Calculated properties

Formula  Space group  Case  Theory  Result  measured
InP3  R-3m  (0001) surface  RPBE  surface energy 0.19 J/m2  -
chalcopyrite MgSiP2  I-42d  -  QSGW  least direct gap by QSGW 2.65 eV  band gap = 2.34 eV (chalcopyrite, UV-vis-NIR transmittance)
Hf$_4$CN$_3$  R$\bar{3}$m, rhombohedral  -  DFT-r2SCAN  density 13.50 g/cm³; energy above competing phases 22 meV/atom; cohesive energy 7.71 eV/atom; states at Fermi level 0.26 per eV per atom  -
CuInAl$_4$S$_8$  R3m, rhombohedral  -  DFT-r2SCAN  energy of formation -1.06 eV/atom  -
V4Al5  C2/m  (11-3) surface  DFT-r2SCAN  surface energy 1.75 J/m2  -
ZrFe6Ga6  Immm  -  DFT-r2SCAN  elongation of the equilibrium shape 1.01; flatness of the equilibrium shape 1.02; share of the equilibrium shape on its main form of face 21 %; mean surface energy of the equilibrium shape 1.858 J/m²; formation energy of a 5 nm particle -0.070 eV per atom; sphericity of the equilibrium shape 0.96  -
Sc2TaN3  Pnma  (102) surface  r2SCAN+rVV10  surface energy 2.06 J/m2  -
Fe$_3$Pd$_8$  C2/m, monoclinic  (20$\bar{5}$) surface  DFT-r2SCAN  work function 4.66 eV  -
Cu8Al7RhO16  R-3m  -  B3LYP  energy of formation -2.20 eV/atom  -
CaTeF$_6$  Fm$\bar{3}$m, cubic  -  r2SCAN+rVV10  energy of formation -2.89 eV/atom  -
Bi2MgSnO6  P21/c  -  r2SCAN+rVV10  volume 12.6 Å³/atom  -
La$_6$Sn$_3$O$_2$  Cmmm, orthorhombic  (011) surface  DFT-r2SCAN  surface energy 0.73 J/m2  -